{"compound": "RbSO2F", "space_group": "P21/m", "method": "r²SCAN+rVV10", "volume [Å^3/atom]": 18.4, "measured": "volume 19.46 Å³/atom (diffraction)"}
{"compound": "barium palladium sulfide (BaPdS2)", "space_group": "Cmcm", "method": "r²SCAN+U", "volume [Å^3/atom]": 25.9}
{"compound": "silver magnesium gallium sulfide (AgMg2GaS4)", "space_group": "Pmn2_1", "method": "DFT-r2SCAN", "volume [Å^3/atom]": 22.1}
{"compound": "strontium calcium titanium oxide (Sr3CaTi4O12)", "space_group": "C2", "method": "DFT-r2SCAN", "volume [Å^3/atom]": 11.8}
{"compound": "Cu2 Ge1 Se1 Te2", "space_group": "Cmc2_1", "method": "DFT-r2SCAN", "volume [Å^3/atom]": 25.0}
{"compound": "copper cadmium aluminum selenide (CuCd2AlSe4)", "space_group": "I-4", "method": "DFT-r2SCAN", "volume [Å^3/atom]": 24.9}
{"compound": "intermetallic LaAuSn", "space_group": "P6_3mc", "method": "r²SCAN+rVV10", "volume [Å^3/atom]": 25.9}
{"compound": "cesium manganese fluoride (Cs2MnF5)", "space_group": "P4/mmm", "method": "DFT-r2SCAN", "volume [Å^3/atom]": 21.9}
{"compound": "kyawthuite (BiSbO4)", "space_group": "C2/c", "method": "r²SCAN+rVV10", "volume [Å^3/atom]": 12.9, "measured": "volume 12.86 Å³/atom (293 K, diffraction)"}
{"compound": "manganese cobalt silicide (MnCoSi4)", "space_group": "I4/m", "method": "DFT-r2SCAN", "volume [Å^3/atom]": 12.8}
{"compound": "intermetallic Sc2CoIn8", "space_group": "P4/mmm", "method": "DFT-r2SCAN", "volume [Å^3/atom]": 21.5}
{"compound": "lanthanum palladium silicide (LaPd2Si)", "space_group": "Pnma", "method": "DFT-r2SCAN", "volume [Å^3/atom]": 19.3}
{"compound": "LiCaAs", "space_group": "Pnma", "method": "DFT-r2SCAN", "volume [Å^3/atom]": 20.5}
{"compound": "calcite-type AlBO3", "method": "r²SCAN+rVV10", "volume [Å^3/atom]": 7.9, "measured": "volume 7.91 Å³/atom (diffraction)"}
{"compound": "MgSc2Te4", "space_group": "Fd-3m", "method": "DFT-r2SCAN", "volume [Å^3/atom]": 31.7}
{"compound": "calcium manganese oxide (Ca5MnO6)", "space_group": "C2/m", "method": "r²SCAN+U", "volume [Å^3/atom]": 13.3}
{"compound": "As1 Pd1 Se1", "space_group": "P2_13", "method": "r²SCAN+rVV10", "volume [Å^3/atom]": 19.1, "measured": "volume 18.87 Å³/atom (diffraction)"}
{"compound": "sodium lanthanum sulfide (NaLa4S5)", "space_group": "I4/m", "method": "r²SCAN+U", "volume [Å^3/atom]": 25.3}
{"compound": "Ag1 B1 Hg2 Se4", "space_group": "I-4", "method": "r²SCAN+rVV10", "volume [Å^3/atom]": 23.8}
{"compound": "scandium osmium germanide (ScOsGe)", "space_group": "P-62m", "method": "DFT-r2SCAN", "volume [Å^3/atom]": 16.1}
{"compound": "Hf4 N3 Si1", "space_group": "P6_3/mmc", "method": "DFT-r2SCAN", "volume [Å^3/atom]": 13.2}
{"compound": "scandium iron silicide (ScFe10Si2)", "space_group": "C2/m", "method": "DFT-r2SCAN", "volume [Å^3/atom]": 12.5}
{"compound": "K2NaGaP2", "space_group": "Ibam", "method": "DFT-HSE06", "volume [Å^3/atom]": 25.6, "measured": "volume 25.56 Å³/atom (diffraction)"}
{"compound": "thallium silver oxide (TlAgO2)", "space_group": "R-3m", "method": "r²SCAN+rVV10", "volume [Å^3/atom]": 16.0}